| crystal | space group | case | theory | remark | result | observed |
|---|---|---|---|---|---|---|
| C4H6Cl10Si4 | P-1 | - | DFT-LDA | - | V/N 16.1 A^3/atom | volume = 18.94 Å³/atom (293 K, diffraction) |
| Pd8AuGe2 | C2/m | - | HSE06 hybrid DFT | - | computed VBM–CBM gap 0.00 eV | - |
| Pb4H6Cl10Si4 | P-1 | -2.4% uniaxial strain along [100] | rVV10 | - | V/N 24.8 A^3/atom | - |
| ScNbMnFe | P42/mmc | +1.5% biaxial strain in the (001) plane | PET-OMat-S (machine-learned potential) | - | V/N 15.0 A^3/atom | - |
| C10H4N4S4 | P21/c | at 2 GPa | r2SCAN+D3(BJ) | - | V/N 11.5 A^3/atom | C10H4N4S4 (P21/c) at ambient pressure: volume = 13.06 Å³/atom (291 K, diffraction) |
| BiAs5Se6Te3 | P3m1 | - | r2SCAN meta-GGA | - | computed VBM–CBM gap 0.44 eV | - |
| Na5FCl4 | I4/mmm | - | r2SCAN meta-GGA | - | electron effective mass m* 0.48 mₑ | - |
| Co7Ni2Cu | P3m1 | at 12 GPa | DFT (PBEsol) | - | V/N 10.0 A^3/atom | - |
| Ta8Ru3Zn | P4/mmm | at 8 GPa | DFT-LDA | - | density of states N(E) averaged over approximately E_F ± 0.4 eV 0.729 states/eV per atom | - |
| cesium tetrafluoroaurate (CsAuF4) | P4/mmm | - | r2SCAN meta-GGA | - | V/N 19.6 A^3/atom | - |
| Mg2Zn2SSe2Te | Amm2 | - | B1WC | - | photon energy at which the absorption coefficient reaches 10 μm⁻¹ 3.812 eV; power reflection coefficient at 589 nm 17.80 %; RI at 589 nm 2.459; extinction coefficient k at 589 nm 0.024; RI at 193 nm 2.568; extinction coefficient k at 193 nm 1.960 | - |
| Mg2Pb5S5Se2 | Cm | - | r2SCAN meta-GGA | - | computed minimum direct band gap 1.121 eV | - |
| Y3FeAl5 | P-62m | - | PBEsol+DMFT | not the ground state | largest screened d-shell local moment in the paramagnetic phase 1.411 μB; largest instantaneous d-shell moment m_inst 2.086 μB; mass enhancement factor 2.091 | - |
| AgSe | I4/m | +1.2% uniaxial strain along [001] | DFT (PBEsol) | - | density of states N(E) averaged over approximately E_F ± 0.2 eV 0.324 states/eV per atom; E(ε) − E(0) 1.377 meV/atom; tension-positive uniaxial stress 1.436 GPa | - |
| LiTaRhTl | F-43m | - | r2SCAN meta-GGA | doubtful | reciprocal of the direction-averaged inverse hole effective mass 0.440 mₑ | - |
| ditungsten nitride (W2N) | P-31m | on the lattice of Cr2N | DFT (PBEsol) | - | computed VBM–CBM gap 0.00 eV | - |
| ordered CaZnS1.5Se0.5 | P3m1 | - | HSE03 | - | computed minimum direct band gap 2.356 eV | - |
| Gd2CN2O2 | P-3m1 | - | HSE06 hybrid DFT | - | computed VBM–CBM gap 4.99 eV | - |
| Ti10ON | P-1 | +1% uniaxial strain along [001] | DFT (PBEsol) | - | density of states N(E) averaged over approximately E_F ± 0.4 eV 0.885 states/eV per atom; E(ε) − E(0) 0.974 meV/atom; tension-positive uniaxial stress 1.966 GPa | - |
| Ba2WTiO6 | Fm-3m | - | r2SCAN meta-GGA | - | V/N 13.0 A^3/atom | - |
| Rb2Li2ZrS4 | P2 | C222 order with 100% unlike pairs | DFT (PBEsol) | - | unit-cell parameter a 6.002 Å; unit-cell edge length b 5.979 Å; lattice parameter c 7.226 Å; density ρ 2.845 g cm⁻³; mean NN distance 2.660 Å | - |
| Mn5Fe2Co7 | P4/mmm | - | PET-OMat-S (machine-learned potential) | - | E_form -0.06 eV per atom | - |
| Sr2Ca2Sb2S | I4/mmm | - | MACE-MPA-0 (machine-learned potential) | - | V/N 33.4 A^3/atom | - |
| CuMnCl3I | P1 | - | r2SCANh | - | maximum site-projected spin moment 4.020 μB | - |
| rock-salt YAs | Fm-3m | - | DFT-LDA | - | V/N 23.2 A^3/atom | volume = 24.21 Å³/atom (diffraction) |
| Ni3Co3Ga2 | Pmmm | +3.6% biaxial strain in the (001) plane | optB88-vdW | - | computed VBM–CBM gap 0.00 eV | - |
| CaPtGa6 | P4/mmm | -0.5% biaxial strain in the (001) plane | r2SCAN meta-GGA | - | unit-cell parameter a 4.273 Å; lattice parameter c 8.215 Å; density ρ 7.235 g cm⁻³; mean NN distance 2.617 Å; minimum first-shell distance around Ca 3.256 Å; longest Ca bond length in the first coordination shell 3.433 Å | - |
| ordered In0.4Ga0.6N | R3m | +1% uniaxial strain along [11-20] | PET-MAD-S 1.6 (machine-learned potential) | - | V/N 13.1 A^3/atom | - |
| CoPtPd2 | I-4m2 | on the lattice of CoPtNi2 | r2SCAN meta-GGA | - | spin polarization around the Fermi energy -44.12 %; maximum site-projected spin moment 2.068 μB | - |
| Cd3PCl3 | Pm | on the lattice of Cd3AsCl3 | HSE06 hybrid DFT | - | computed minimum direct band gap 2.076 eV; polycrystalline shear modulus in the Voigt-Reuss-Hill approximation 8.55 GPa; Young's modulus (Voigt–Reuss–Hill average) 22.19 GPa; isotropic Poisson ratio (VRH) 0.298; polycrystalline longitudinal elastic wave velocity v_l 2.950 km s⁻¹; transverse sound velocity v_t of the polycrystalline aggregate 1.583 km s⁻¹ | - |
| HfRh4In2Si | P4/mmm | -1% biaxial strain in the (001) plane | r2SCAN+SOC | - | V/N 15.5 A^3/atom | - |
| Mn2Fe3Pd2 | I4mm | - | r2SCAN meta-GGA | doubtful: the cells may be in different spin or electronic states, so their differences needn't come from the stated change | magnetization M 1.76 μB per atom | - |